First-principles data

With vdW-DF2, we obtain for chalcopyrite GaAgS$_2$ an average volume per atom of 24.3 Å³ per atom. Experimentally, it has a volume of 21.15 Å³/atom (diffraction).

With SOGGA11, we obtain for Ti$_2$VSi$_2$C$_5$ in P3m1 (on the lattice of NbTi2Si2C5) a magnetization M of 0.03 μB per atom.

With DFT-LDA, we obtain for ordered Sn$_{0.5625}$Si$_{0.4375}$ in P3m1 (remark: doubtful: it includes the strain energy of another functional's geometry) a formation enthalpy of 0.18 eV/atom.

With AM05+SOC, we obtain for WUB$_4$ in Cmmm (+1% biaxial strain in the (001) plane) (remark: doubtful) a maximum local spin moment of 0.319 Bohr magnetons.

Calculations on WTi$_2$Si$_3$C$_6$ in P3m1 (on the lattice of Hf2WSi3C6) with SCAN yield a calculated band-gap energy of 0.00 eV.

Calculations on WAl$_3$Sc$_3$O$_{12}$ in R3 with CHGNet 0.3.0+D3(BJ) (machine-learned potential) yield a lowest zone-center optical phonon frequency (negative if imaginary) of 85.54 cm⁻¹.

With BLYP, we obtain for La$_5$CdS$_8$ in I-4 (remark: doubtful: it includes the strain energy of another functional's geometry) a formation enthalpy of -1.98 eV/atom.

With PET-OMat-S (machine-learned potential), we obtain for Fe$_6$NiCo in Cmmm (remark: without LO-TO splitting) a maximum zone-center phonon frequency (no LO-TO splitting) of 299 cm⁻¹.

Calculations on LaIrSbO6 in P312 (-1.5% biaxial strain in the (0001) plane) with r2SCAN meta-GGA yield a DOS within ~0.2 eV of E$_F$ of 0.495 states/eV per atom, a spin polarization P close to the Fermi level of -98.99 %, a maximum local spin moment of 0.650 Bohr magnetons, an E$_{strained}$ − E$_{unstrained}$ of 5.542 meV per atom and a direction-averaged in-plane stress σ$_{ip}$ (positive for tension) of -3.948 GPa.

With HSE06 hybrid DFT, we obtain for Ba4RhAu in C2/m an average volume per atom of 47.2 Å³ per atom.

Calculations on SbGa3N2P2 in P3m1 with r2SCAN meta-GGA yield a DOS within ~0.2 eV of E$_F$ of 0.199 states/eV per atom.

Calculations on Ni$_3$Pt$_2$Y$_3$ in P-62m with DFT-LDA yield an average volume per atom of 17.3 Å³ per atom.

Calculations on MoSr$_3$O$_6$ in C2/m with HSE06 hybrid DFT yield a calculated band-gap energy of 3.66 eV.

Calculations on Au$_3$RbS$_2$ in C2/m with r2SCAN meta-GGA yield a calculated smallest direct gap of 1.742 eV.

With DFT-LDA, we obtain for AlAgY in Pnma (remark: doubtful: it includes the strain energy of another functional's geometry) a formation enthalpy of -0.49 eV/atom.

With r2SCAN meta-GGA, we obtain for AlLa$_3$Mg$_2$O$_8$ in Amm2 a m$_e$* of 0.69 m0.

Calculations on IrCoTa in Pmmm with MACE-MPA-0 (machine-learned potential) yield a formation enthalpy of -0.41 eV/atom.

Calculations on N in Cmcm (at 3 GPa) with HSE06+D3 yield a lattice parameter along the a axis of 4.296 Å, a b-axis length of 5.519 Å, a length of lattice vector c of 5.289 Å, a density of 1.484 g/cm^3, a mean nearest-neighbour distance of 1.101 Å and a shortest center-to-vertex distance in the N coordination polyhedron of 1.101 Å. In experiments on N2 (solid) at ambient pressure, the density is 1026 kg/m³ (21 K).

With SOGGA11, we obtain for Sn$_2$MnZr$_6$ in P-62m a formation enthalpy of -0.47 eV/atom.

Calculations on Al$_6$IrY in P4/mmm with r2SCAN meta-GGA yield an average volume per atom of 18.7 Å³ per atom.

Calculations on Ni$_2$Nb$_5$ in I4/mmm (at 16 GPa) with DFT (PBEsol) yield a calculated band-gap energy of 0.00 eV.

Calculations on Pt$_3$WTi$_2$ in P3m1 (at 6 GPa) with DFT (PBEsol) yield a volume strain ε$_V$ of -2.453 %.

Calculations on Sr3NiN2O in P4/mmm (+1.5% biaxial strain in the (001) plane) with M06-SX yield a maximum local spin moment of 1.290 Bohr magnetons.

With DFT (PBEsol), we obtain for Ca$_2$Sb$_2$O$_7$ in P2$_1$ a lowest zone-center optical phonon frequency (negative if imaginary) of 50.09 cm⁻¹.

Calculations on TlCrF6 in R-3 (-0.75% biaxial strain in the (0001) plane) with DFT (PBEsol) yield a maximum local spin moment of 2.706 Bohr magnetons, a magnetocrystalline anisotropy energy E$_{MCA}$ (positive favors an easy axis) of -0.006 meV per atom, a magneto-crystalline anisotropy energy (MAE) per volume (positive values favour an easy axis) of -0.066 MJ/m³, a M$_{orb}$ for the most magnetic atomic species of -0.043 Bohr magnetons, an E$_{strained}$ − E$_{unstrained}$ of 0.474 meV per atom and a direction-averaged in-plane stress σ$_{ip}$ (positive for tension) of -0.261 GPa.

Calculations on Al$_2$SnGeP$_4$ in Amm2 (Amm2 order with 0% unlike pairs) with PET-MAD-S 1.6 (machine-learned potential) yield a formation enthalpy of -0.23 eV/atom.

Calculations on BiIn$_2$S$_4$ in Imma with r2SCAN meta-GGA yield an average volume per atom of 26.0 Å³ per atom.

Calculations on PtNiTe$_{10}$ in C2/m (+2% biaxial strain in the (001) plane, other dimensions held) with DFT (PBEsol) yield a DOS within ~0.4 eV of E$_F$ of 0.448 states/eV per atom, an E$_{strained}$ − E$_{unstrained}$ of 8.452 meV per atom and a direction-averaged in-plane stress σ$_{ip}$ (positive for tension) of 2.282 GPa.

Calculations on GaAgLa in P6$_3$/mmc with OFR2 yield a calculated band-gap energy of 0.00 eV.

With RPA@PBEsol, we obtain for 1T-VS$_2$ (remark: doubtful: it includes the strain energy of another functional's geometry) a formation enthalpy of -1.02 eV/atom.

Calculations on Au$_3$PdNaC$_6$N$_6$ in P312 (at 16 GPa) with r2SCAN meta-GGA yield a volume strain ε$_V$ of -24.13 %.

Calculations on HfPo in P6$_3$/mmc with HSE06 hybrid DFT (remark: doubtful: the average over energy may be far from the value at the Fermi level itself, and can even change the other way) yield a DOS within ~0.2 eV of E$_F$ of 0.137 states/eV per atom.